{"formula": "CaZn5O6", "sg": "P31m", "xc": "PET-MAD-S 1.6+D3(BJ) (machine-learned potential)", "remark": "without LO-TO splitting", "highest Γ-point phonon frequency [cm⁻¹]": 598}
{"formula": "RbMgInBr6", "sg": "P312", "xc": "r2SCAN", "remark": "without LO-TO splitting", "highest Γ-point phonon frequency [cm⁻¹]": 251}
{"formula": "GaPdBaSi2", "sg": "I4mm", "xc": "PBEsol", "remark": "without LO-TO splitting", "highest Γ-point phonon frequency [cm⁻¹]": 292}
{"formula": "half-Heusler MgPtSb", "sg": "F-43m", "xc": "PET-OMAD-S (machine-learned potential)", "remark": "without LO-TO splitting", "highest Γ-point phonon frequency [cm⁻¹]": 239}
{"formula": "Au2KP2", "sg": "I4/mmm", "xc": "PET-MAD-S 1.6 (machine-learned potential)", "remark": "without LO-TO splitting", "highest Γ-point phonon frequency [cm⁻¹]": 386}
{"formula": "Na2K3RbAs2", "sg": "P3m1", "case": "-3% uniaxial strain along [11-20], other dimensions held", "xc": "PBEsol", "remark": "without LO-TO splitting", "highest Γ-point phonon frequency [cm⁻¹]": 178}
{"formula": "MgSr4Se5", "sg": "R-3m", "xc": "PET-OMAD-S (machine-learned potential)", "remark": "without LO-TO splitting", "highest Γ-point phonon frequency [cm⁻¹]": 253}
{"formula": "Ca3S2Se", "sg": "Immm", "xc": "PET-OMAD-S (machine-learned potential)", "remark": "without LO-TO splitting", "highest Γ-point phonon frequency [cm⁻¹]": 241}
{"formula": "MgZnTe2", "sg": "I-42d", "case": "+1% biaxial strain in the (110) plane, other dimensions held", "xc": "HSEsol+SOC", "remark": "without LO-TO splitting", "highest Γ-point phonon frequency [cm⁻¹]": 257}
{"formula": "AuNbTi", "sg": "P4/nmm", "case": "at 8 GPa", "xc": "r2SCAN", "remark": "without LO-TO splitting", "highest Γ-point phonon frequency [cm⁻¹]": 266}
{"formula": "GeSi5C6", "sg": "Pmm2", "xc": "PET-OMAD-S (machine-learned potential)", "remark": "without LO-TO splitting", "highest Γ-point phonon frequency [cm⁻¹]": 879}
{"formula": "InPt2Ti", "sg": "Fm-3m", "xc": "LDA", "remark": "without LO-TO splitting", "highest Γ-point phonon frequency [cm⁻¹]": 185}
{"formula": "CdFrCl3", "sg": "Pm-3m", "case": "+0.75% shear strain between [110] and [001]", "xc": "r2SCAN", "remark": "without LO-TO splitting", "highest Γ-point phonon frequency [cm⁻¹]": 221}
{"formula": "AuSr2As", "sg": "Fm-3m", "xc": "r2SCAN", "remark": "without LO-TO splitting", "highest Γ-point phonon frequency [cm⁻¹]": 127}
{"formula": "PbLi2GeS4", "sg": "I-42m", "case": "+2.4% uniaxial strain along [001]", "xc": "PBEsol", "remark": "without LO-TO splitting", "highest Γ-point phonon frequency [cm⁻¹]": 396}
{"formula": "IBrCl2", "sg": "P-1", "xc": "HSE06+D3", "remark": "without LO-TO splitting", "highest Γ-point phonon frequency [cm⁻¹]": 325}
{"formula": "NbTaMo2C4", "sg": "Pmm2", "xc": "MACE-MPA-0 (machine-learned potential)", "remark": "without LO-TO splitting", "highest Γ-point phonon frequency [cm⁻¹]": 568}
{"formula": "AlB2-type Zn2Sc", "case": "-2% biaxial strain in the (0001) plane", "xc": "LDA", "remark": "without LO-TO splitting", "highest Γ-point phonon frequency [cm⁻¹]": 278}
{"formula": "PdRbCsF4", "sg": "Pmmm", "xc": "N12", "remark": "without LO-TO splitting", "highest Γ-point phonon frequency [cm⁻¹]": 512}
{"formula": "AlInCdSe3Te", "sg": "P1", "case": "+2.4% uniaxial strain along [100]", "xc": "PBEsol", "remark": "without LO-TO splitting", "highest Γ-point phonon frequency [cm⁻¹]": 351}
{"formula": "Al2GaBP4", "sg": "P3m1", "xc": "optB88-vdW", "remark": "without LO-TO splitting", "highest Γ-point phonon frequency [cm⁻¹]": 685}
{"formula": "CuLi5O4", "sg": "C2/m", "case": "-1.5% biaxial strain in the (100) plane, other dimensions held", "xc": "HSE06", "remark": "without LO-TO splitting", "highest Γ-point phonon frequency [cm⁻¹]": 671}
{"formula": "Al5WTi2", "sg": "Pmmm", "xc": "HSE06", "remark": "without LO-TO splitting", "highest Γ-point phonon frequency [cm⁻¹]": 369}
{"formula": "Hg5S2Se2Te", "sg": "R3m", "xc": "PBEsol", "remark": "without LO-TO splitting", "highest Γ-point phonon frequency [cm⁻¹]": 257}
{"formula": "Ca2NI", "sg": "P63/mmc", "case": "at 1 GPa", "xc": "r2SCAN", "remark": "without LO-TO splitting", "highest Γ-point phonon frequency [cm⁻¹]": 477}
{"formula": "Pb3SnSe2Te2", "sg": "Fmm2", "xc": "r2SCAN", "remark": "without LO-TO splitting", "highest Γ-point phonon frequency [cm⁻¹]": 131}
{"formula": "YB2C2", "sg": "I4/mcm", "xc": "PET-OMAD-S (machine-learned potential)", "remark": "without LO-TO splitting", "highest Γ-point phonon frequency [cm⁻¹]": 1336}
{"formula": "SbBPAs", "sg": "Pmm2", "xc": "PET-OMat-S (machine-learned potential)", "remark": "without LO-TO splitting", "highest Γ-point phonon frequency [cm⁻¹]": 789}
{"formula": "As2CuO4", "sg": "P4/ncc", "xc": "PBEsol", "remark": "not the ground state; without LO-TO splitting", "highest Γ-point phonon frequency [cm⁻¹]": 668, "experiment": "As2CuO4 (tetragonal trippkeite (schafarzikite type), P42/mbc): highest zone-centre phonon = 806.4 cm⁻¹ (295 K, Raman spectroscopy)"}
{"formula": "Cd3HgTe4", "sg": "R3m", "case": "at 2 GPa", "xc": "HSE06", "remark": "without LO-TO splitting", "highest Γ-point phonon frequency [cm⁻¹]": 165}
{"formula": "MgRaPH", "sg": "P3m1", "case": "-0.5% biaxial strain in the (0001) plane", "xc": "PET-MAD-S 1.6+D3(BJ) (machine-learned potential)", "remark": "without LO-TO splitting", "highest Γ-point phonon frequency [cm⁻¹]": 1065}
{"formula": "CdMg3S4", "sg": "P-4m2", "xc": "r2SCAN", "remark": "without LO-TO splitting", "highest Γ-point phonon frequency [cm⁻¹]": 398}